First-principles data

r2SCAN with independent particles and HSE06's gap predicts that triclinic Sr₅Hg₇Ti₁₂O₃₆ (space group #2) has an ε∞ (IPA) of 5.90, a constringence of 13.8, a polarization-dependent absorption edge shift of 0.05 eV and an optical absorption coefficient α at 589 nm of 0.00 per μm.
a calculation of effective masses (r2SCAN on HSE06+D3's structure, without spin-orbit coupling) predicts that orthorhombic LuTeCl (space group #63) has a ⟨mh*⟩ of 0.40 m0, an electron effective mass for density of states calculations of 1.20 m0, a lightest principal electron mass of 0.41 m0, an electron effective mass in the heaviest direction of 1.51 m0, a CB to CB+1 separation ΔE at the CBM k-point of 0.37 eV and a m*_DOS,h of 0.63 m0.
DFT (r2SCAN) predicts that orthorhombic K₂Li₂TiSe₄ (space group #21) has a cell volume per atom of 26.0 Å3/atom.
r2SCAN+rVV10 gives tetragonal BaCu₆P₂ (space group #139) a maximum directional plasma frequency ωp,max of 4.82 eV and a plasma frequency spread Δωp (max − min) of 0.54 eV.
r2SCAN+rVV10 gives monoclinic Pb₂SnClF₅ (space group #8) a frequency of the lowest-lying optic mode at the zone centre of 29 1/cm, a highest Γ-point phonon frequency including LO–TO splitting of 415 1/cm and a minimum eigenvalue of the static dielectric tensor of 18.64.
DFT (r2SCAN) predicts that K2Nb2Si3O12 (space group C2/c) has a calculated energy band gap of 3.69 eV.
Boltzmann equation in PET-MAD, on a structure that the potential relaxed and DFT didn't gives BaB2S4 (space group I422) (temperature: 300) an off-diagonal share of the lattice thermal conductivity at 300 K in an MLIP-based BTE calculation of 2 %, a four-phonon scattering fraction for heat-carrying phonons at 300 K (BTE, MLIP) of 7 % and a κ-weighted median phonon MFP (MLIP, BTE, 300 K) of 25.2 nm.
an independent-particle absorption spectrum (r2SCAN+rVV10, shifted to HSE06's gap) gives orthorhombic Sn₂SeS (space group #31) a birefringence value (Δn) at λ = 589 nm of 1.110, a refractive index at 589 nm of 5.02 and a calculated energy of the absorption threshold above the fundamental gap of 0.45 eV.
DFT (r2SCAN) gives triclinic RbSbS₂ (space group #2) a cell volume per atom of 30.5 Å3/atom. In the lab, RbSbS2 (P1) shows a volume of 29.52 Å³/atom (diffraction).
DFT (r2SCAN) gives cubic MgCdO₂ (space group #227) (gap: HSE06, wavelength: 589, thickness: 500) a calculated Kane energy at the minimum direct band gap of 0.00 eV.
DFT (r2SCAN) gives rhombohedral Ba₂Cu₂Ga (space group #166) a ρ of 5.04 g/cc and a cohesive energy of 3.14 eV per atom.
DD-r2SCANH with spin-orbit coupling gives orthorhombic caesium dibromochloride (space group #31) a difference between the lowest direct and fundamental band gaps (E_dir − Eg) in DD-r2SCANH of 0.06 eV.